When IrSi (Pnma) is measured, the volume is 13.99 Å³/atom (diffraction).
Task: estimate the PBEsol result for IrSi (iridium monosilicide) in No. 198.
Answer: volume 13 Å³ per atom

Task: estimate the PBE result for MgZn3SnO6 in No. 160 (-1% uniaxial strain along [1-100]).
Answer: volume 12 Å³ per atom

Q: What does PET-OMat-S (machine-learned potential) give for ordered Al0.75In0.25N in No. 186 (+1% biaxial strain in the (0001) plane)?
A: The volume is 12 Å³ per atom.

Task: estimate the PBEsol result for Ga6AlP2As5 in Cm (+1% uniaxial strain along [100]).
Answer: volume 22 Å³ per atom

Task: estimate the GFN1-xTB (tight binding) result for AlB4As5 in No. 160.
Answer: volume 15 Å³ per atom

Task: estimate the PBE result for CdZnW2O8 in P2 (+1.6% uniaxial strain along [001]).
Answer: volume 12 Å³ per atom

Task: estimate the PBE result for Li4AgInSn2 in R-3m.
Answer: volume 19 Å³ per atom

Q: What does r2SCAN give for ordered AlAs0.875Sb0.125 in No. 6 (-1.2% uniaxial strain along [010])?
A: The volume is 23 Å³ per atom.

Task: estimate the PBEsol result for BiPb2NbO6 in Amm2.
Answer: volume 17 Å³ per atom

Task: estimate the PET-OMAD-S+D3(BJ) (machine-learned potential) result for HgSc2S4 in No. 111.
Answer: volume 24 Å³ per atom

Q: What does PBEsol give for HfZr3S8 in C2/c?
A: The volume is 20 Å³ per atom.

Task: estimate the PET-OMAD-S+D3(BJ) (machine-learned potential) result for Cd3AlGaSnO8 in No. 8 (-1% biaxial strain in the (010) plane).
Answer: volume 12 Å³ per atom